Calculated properties

At the HISS level, CsBe4P3 (P4/mmm) shows a calculated Eg (direct) of 1.810 eV. At the MACE-MPA-0 (machine-learned potential) level, strontium scandate (Ama2) shows a volume of 17.7 Å3/atom. According to PBEsol, Cu₂CdGeSSe₃ (Cm) (at 1 GPa) has a volume of 21.5 Å3/atom. According to r2SCAN, Pt2Au3 (R-3m) (-2% biaxial strain in the (0001) plane) has a lowest optical-branch frequency at the BZ center (negative for an imaginary mode) of 23.22 1/cm. According to SCAN+rVV10, ZnSb₂Te (R3m) has an E_form of -0.11 eV per atom. At the rev-vdW-DF2 level, 3R-indium monoselenide (+3% [11̄00] uniaxial strain) shows a volume of 30.3 Å3/atom. According to BLYP, Au2AgZn (P4/mmm) (at 6 GPa) (remark: doubtful: the pseudopotential, basis or grid may have caused an error) has a lowest optical-branch frequency at the BZ center (negative for an imaginary mode) of 70.60 1/cm. According to LAK, BaMnWO₆ (P312) (uniaxially strained by +2% along [112̄0], zero transverse strain) has a largest atomic spin magnetic moment of 2.910 μB. According to r2SCAN+D3(BJ), ordered Rb₀.₅K₀.₅LiSe (P4mm) (+3% biaxial strain parallel to (110)) (remark: without LO-TO splitting) has a highest Γ-point phonon frequency of 362 1/cm. According to HSE06, Ir₂Cu₂Pt (C2/m) has an E_form of -0.03 eV per atom. According to r2SCAN, Cs₂HgGeSe₄ (I4̄2m) (-3.6% [110] uniaxial strain) (remark: without LO-TO splitting) has a highest Γ-point phonon frequency of 267 1/cm. According to PBEsol, SrAuSi2P3 (P21/m) (remark: doubtful) has a relative permittivity εr (electronic contribution, averaged over directions) of 11.94 and a directionally averaged long-wavelength refractive index of 3.455. According to PBEsol, Hf₂TiRu₃Fe₃Si₃ (Imm2) has a lowest optical-branch frequency at the BZ center (negative for an imaginary mode) of 118.7 1/cm. According to HSE06+D3(BJ), ordered LaI₂.₅Br₀.₅ (Amm2) has a bulk modulus B of 25 GPa. At the LDA level, NaMgAsO₄ (I4̄) shows an E_form of -2.18 eV per atom. At the HSE06 level, MgZr3Pt2AuAl2 (Amm2) shows an E_form of -0.92 eV per atom. At the EV93 level, YAgS2 (P-3m1) shows a relative permittivity εr (electronic contribution, averaged over directions) of 7.429 and a directionally averaged long-wavelength refractive index of 2.726. According to TASK, RbKAuAs (Ama2) (at 1.5 GPa) has a calculated Eg (direct) of 1.844 eV. According to mBJ, Li2B2ZrO6 (R-3m) has an orientationally averaged effective hole mass (harmonic average) of 1.944 m_0. At the PBEsol+D3(BJ) level, silicon carbide (Cmmm) (at 3 GPa) (remark: doubtful: the k-mesh, or the interpolation on it, may be too coarse; without LO-TO splitting) shows a highest Γ-point phonon frequency of 1463 1/cm. Experiment gives SiC (3-layer polytype, F-43m) at ambient pressure a highest zone-centre phonon of 795 cm⁻¹ (Raman). According to PBEsol, Cd5SnS4Se2 (P-3m1) has a Voigt–Reuss–Hill shear modulus of 32.65 GPa, an E_VRH of 85.56 GPa, an elastic constant C11 of 117.8 GPa, an elastic constant C12 of 53.18 GPa, an elastic constant C13 of 55.96 GPa and an elastic constant C33 of 111.4 GPa. At the PET-OMat-S (machine-learned potential) level, NaBC (P6₃/mmc) (-3% biaxial strain parallel to (0001)) shows a strain energy Es of 31.86 meV per atom and an average in-plane stress (tensile positive) of -18.77 GPa. According to PBEsol, WRh₃ (Pm3̄m) has an E_form of -0.25 eV per atom. According to r2SCAN+rVV10, Ni2AgCuIn2 (P3m1) has an electronic DOS in a window of about ±0.2 eV centered on the Fermi energy of 0.448 states/eV per atom. At the HSE06 level, beta-tungsten diphosphide shows a calculated Eg of 0.00 eV. Measurements on it find a band gap of 0 eV (a metal, no gap). According to revTPSS, Cr4Ru (I4/m) (+2% biaxial strain in the (001) plane) has an electronic DOS in a window of about ±0.2 eV centered on the Fermi energy of 1.175 states/eV per atom. According to HSEsol, MoRu₃Al₂ (Cmmm) has a calculated Eg of 0.00 eV. At the HSE06 level, ordered Si₀.₅Ge₀.₅ (P6̄m2) shows a calculated Eg (direct) of 1.169 eV. According to r2SCAN, Be₂Si₂Bi₃Sb (C2) has a me* of 0.16 m_0. At the PET-OMat-S (machine-learned potential) level, Na₂Ga₂OSe₃ (C2) (+1% [010] uniaxial strain) shows a strain energy Es of 0.266 meV per atom and a stress along the uniaxial loading direction (positive for tension) of 0.369 GPa. According to HISS, Rh₃PtGa₂ (P2/m) (+1% biaxial strain parallel to (001)) has an electronic DOS in a window of about ±0.2 eV centered on the Fermi energy of 0.429 states/eV per atom, a strain energy Es of 3.466 meV per atom and an average in-plane stress (tensile positive) of 3.704 GPa. At the r2SCAN level, RbMgInBr₆ (P312) shows a lowest optical-branch frequency at the BZ center (negative for an imaginary mode) of 43.98 1/cm, a relative permittivity εr (electronic contribution, averaged over directions) of 2.911, a directionally averaged long-wavelength refractive index of 1.706 and a birefringence (ne − no) of -0.127.